Computed values

With DFT (PBEsol), we obtain for tetragonal Mo4Cr3 [I4/mmm] a ΔEf of 0.09 eV per atom. With DFT-LDA, we obtain for a (11-20) slab of hexagonal SrAuBi [P63mc] (film 12.1 angstroms in thickness) (remark: doubtful: it includes the strain energy of another functional's geometry) a specific surface energy of 0.87 J/m2. With r2SCAN meta-GGA, we obtain for tetragonal Al3P2As [P-4m2] a cell parameter a of 3.921 angstrom and a c lattice constant of 16.63 angstrom. With r2SCAN meta-GGA, we obtain for a neutral carbon vacancy defect in trigonal Zr3AlCN [P-3m1] (36 atoms per supercell) a D(E) averaged from about 0.4 eV below to about 0.4 eV above EF of 0.428 states/eV per atom. Calculations on a (100) slab of tetragonal K2PtH4 [P42/mnm] (film 11.1 angstroms in thickness) with r2SCAN meta-GGA yield an electron affinity of 1.49 eV. Calculations on neutral tungsten on the molybdenum site (next to 2 Ta and 6 W) in orthorhombic TaW5Mo6 [Immm] (24 atoms per supercell) with DFT (PBEsol) yield a D(E) averaged from about 0.4 eV below to about 0.4 eV above EF of 0.487 states/eV per atom. With TM, we obtain for a sheet of Hf2Zr2SnS10 [C2/m] (1 layer) an electron affinity of 5.42 eV. With r2SCAN meta-GGA, we obtain for monoclinic ordered BaSb0.5As0.5 [Cm] (remark: doubtful: the gap is so narrow that the bands may be crossed or inverted) a theoretical energy band gap of 0.06 eV. Calculations on a (11-20) slab of rhombohedral BaSrPdAl [R3m] (film 8.8 angstroms in thickness) with PET-OMat-S (machine-learned potential) yield a specific surface energy of 0.42 J/m2. Calculations on a tin-on-zinc substitution in tetragonal AuCu3Zn4 [P4/mmm] (sublattice concentration 1/16) with r2SCAN+SOC (remark: doubtful: it includes the strain energy of another functional's geometry) yield a substitutional energy of 0.98 eV. Calculations on cubic BaGe2 [P4332] with r2SCAN meta-GGA yield an atomic volume of 27.8 A^3/atom. Experiment gives BaGe2 (I41/amd) a volume of 27.76 Å³/atom (diffraction). With HISS+SOC, we obtain for a (100) slab of tetragonal CdHg2S3 [I-4m2] (film 8.3 angstroms in thickness) a theoretical energy band gap of 2.17 eV.